Computed values

Task: estimate the r²SCAN result for orthorhombic BaSr$_{3}$Pt$_{5}$ (#63).
Answer: volume 27 Å³/atom

Task: estimate the r²SCAN result for monoclinic Co$_{6}$B (#13).
Answer: volume 10 Å³/atom

Task: estimate the r2SCAN+U+rVV10 result for tetragonal SnO.
Answer: net moment 0.0 μB/atom

Task: estimate the r2SCAN+rVV10 result for monoclinic ZnBe$_{2}$Te$_{3}$ (#9).
Answer: energy of formation -0.5 eV/atom

Task: estimate the r²SCAN result for orthorhombic PON (#63).
Answer: bulk modulus 237 GPa
Measurements on PON (alloy, I-42d) find a bulk modulus of 71 GPa (X-ray diffraction in a diamond anvil cell to 48 GPa).

Task: estimate the r2SCAN+rVV10 result for the (010) face of orthorhombic NaCdBi (#62).
Answer: surface energy 0.5 J/m2

Q: What does r²SCAN give for tetragonal GeIr$_{2}$O$_{6}$ (#113)?
A: The density is 9.98 g/cm³ and the cohesive energy is 5.13 eV/atom.

Task: estimate the r²SCAN result for monoclinic FeGaGe$_{2}$ (#12).
Answer: energy of formation 0.2 eV/atom

Task: estimate the r²SCAN result for monoclinic Na$_{2}$HfGeO$_{5}$ (#14) (NSP calculation).
Answer: density 4.85 g/cm³ and cohesive energy 5.46 eV/atom

Q: What does r2SCAN+rVV10 give for triclinic Na$_{6}$P$_{4}$O$_{10}$·4H$_{2}$O (#2)?
A: The net moment is 0.0 μB/atom.

Q: What does r2SCAN+rVV10 give for the (110) face of double perovskite Ba$_{2}$CaTeO$_{6}$?
A: The surface energy is 1.4 J/m2.

Q: What does r²SCAN give for the (100) face of antiperovskite Fe$_{3}$ZnN?
A: The surface energy is 1.6 J/m2.